First-principles data

We ran DFT-HSE06 on Cd5S4Se (space group R3m) (at 4 GPa) and found that its unit cell dimension a is 4.112 Å, its c-axis length is 50.43 Å, its D_calc is 5.190 g/cc, its mean nearest-neighbor separation is 2.507 Å, its shortest center-to-vertex distance in the S coordination polyhedron is 2.492 Å and its d_max from S to its first coordination shell is 2.507 Å. When triclinic YAsSe₄ (space group P-1, triclinic) (at 0.5 gigapascals) is calculated with r²SCAN+D3(BJ), the unit cell dimension a is 6.816 Å, the lattice parameter b is 6.946 Å, the c-axis length is 6.953 Å, the D_calc is 4.943 g/cc, the mean nearest-neighbor separation is 2.408 Å and the mean distance d_avg of the 4 nearest atoms from the As site is 2.329 Å. We ran DFT-r2SCAN on orthorhombic In₂PAs (space group Pmn2₁, orthorhombic) and found that its unit cell dimension a is 4.249 Å, its lattice parameter b is 8.503 Å, its c-axis length is 5.996 Å, its D_calc is 5.144 g/cc and its mean nearest-neighbor separation is 2.578 Å. When tetragonal Ta₄Nb₃V (space group P4/mmm, tetragonal) is calculated with DFT-r2SCAN, the unit cell dimension a is 3.267 Å, the c-axis length is 13.09 Å, the D_calc is 12.52 g/cc and the mean nearest-neighbor separation is 2.819 Å. When alpha-SrSiO₃ ((001) biaxial strain, ε = +2.4%) is calculated with DFT-r2SCAN, the unit cell dimension a is 12.64 Å, the lattice parameter b is 7.324 Å, the c-axis length is 10.73 Å, the D_calc is 3.548 g/cc, the mean nearest-neighbor separation is 1.791 Å and the shortest center-to-vertex distance in the Si coordination polyhedron is 1.592 Å. In experiments on SrSiO3 (C2/c), a = 12.305, b = 7.129, c = 10.861 Å (single crystal, single-crystal diffraction, on the paper's own axes). In experiments on unstrained SrSiO3 (monoclinic, C2/c), the density is 3.65 g/cm³. We ran DFT-r2SCAN on rhombohedral PtNiGe₂Si₂ (space group R-3m, rhombohedral) (under uniaxial strain of +1.2% in the [0001] direction) and found that its unit cell dimension a is 4.039 Å, its c-axis length is 20.03 Å, its D_calc is 8.012 g/cc, its mean nearest-neighbor separation is 2.447 Å, its shortest center-to-vertex distance in the Si coordination polyhedron is 2.422 Å and its d_max from Si to its first coordination shell is 2.506 Å. When tetragonal GaAl₄P₂As₃ (space group I-4m2, tetragonal) is calculated with DFT-r2SCAN, the unit cell dimension a is 3.954 Å, the c-axis length is 27.97 Å, the D_calc is 3.526 g/cc, the mean nearest-neighbor separation is 2.416 Å, the shortest center-to-vertex distance in the Ga coordination polyhedron is 2.390 Å and the d_max from Ga to its first coordination shell is 2.390 Å. When trigonal HfZr₂SiC₄ (space group P3m1, trigonal) ((11-20) biaxial strain, ε = -0.75%) is calculated with DFT-r2SCAN, the unit cell dimension a is 3.448 Å, the c-axis length is 11.35 Å, the D_calc is 6.165 g/cc, the mean nearest-neighbor separation is 2.064 Å, the shortest center-to-vertex distance in the Si coordination polyhedron is 1.882 Å and the d_max from Si to its first coordination shell is 2.085 Å. When tetragonal TiNb₂Mo₃ (space group P4/mmm, tetragonal) is calculated with DFT-r2SCAN, the unit cell dimension a is 3.202 Å, the c-axis length is 9.575 Å, the D_calc is 8.822 g/cc and the mean nearest-neighbor separation is 2.766 Å. When rhombohedral La₄Mg₃Ga (space group R-3m, rhombohedral) is calculated with DFT-r2SCAN, the unit cell dimension a is 5.536 Å, the c-axis length is 27.19 Å, the D_calc is 4.820 g/cc, the mean nearest-neighbor separation is 3.311 Å, the shortest center-to-vertex distance in the Ga coordination polyhedron is 3.248 Å and the d_max from Ga to its first coordination shell is 3.348 Å. When orthorhombic Ca₃SSe₂ (space group Immm, orthorhombic) is calculated with DFT-r2SCAN, the unit cell dimension a is 4.137 Å, the lattice parameter b is 5.862 Å, the c-axis length is 12.43 Å, the D_calc is 3.419 g/cc, the mean nearest-neighbor separation is 2.903 Å and the average distance between Ca and its 6 nearest neighbours is 2.929 Å. We ran DFT-r2SCAN on orthorhombic PtSn₄ (space group Ccce, orthorhombic) and found that its unit cell dimension a is 6.461 Å, its lattice parameter b is 11.46 Å, its c-axis length is 6.459 Å, its D_calc is 9.305 g/cc, its mean nearest-neighbor separation is 2.801 Å and its average distance between Pt and its 8 nearest neighbours is 2.808 Å. As measured, it has a = 6.426, b = 11.381, c = 6.397 Å (diffraction, on the paper's own axes).